| crystal | space group | system | theory | result | experimental value |
|---|---|---|---|---|---|
| GaIn3N2Sb2 | Pm | - | r2SCAN+rVV10 | energy of formation -0.05 eV per atom | - |
| PbWO4 | I41/amd | - | DFT (PBEsol) | energy of formation -1.90 eV per atom | PbWO4 (I41/a): formation enthalpy -1121 kJ/mol (298 K, Kubaschewski's thermochemical tables) |
| C₉H₁₁NS₃ | P1 | - | r2SCAN+rVV10 | hole mass (harmonic mean over directions) 2.888 m_e | - |
| Ti₄CrN₄ | I4/m | +2.4% equibiaxial strain in (001) | HISS | net moment 0.30 μB per atom | - |
| CrPt₉Au₂ | P4/mmm | - | PBEsol+DMFT | calculated band gap 0.00 eV | - |
| Cu2Al5 | I4/mmm | -0.75% biaxial strain in the (100) plane | r2SCAN meta-GGA | volume 14.3 Å³ per atom | - |
| MgTiZnGa | Pmmm | - | vdW-DF-C09 | bulk modulus 95 GPa | - |
| TaRh | P4/nmm | - | PET-OMat-S (machine-learned potential) | lowest optical phonon at the zone centre (negative if imaginary) 109.7 cm⁻¹ | - |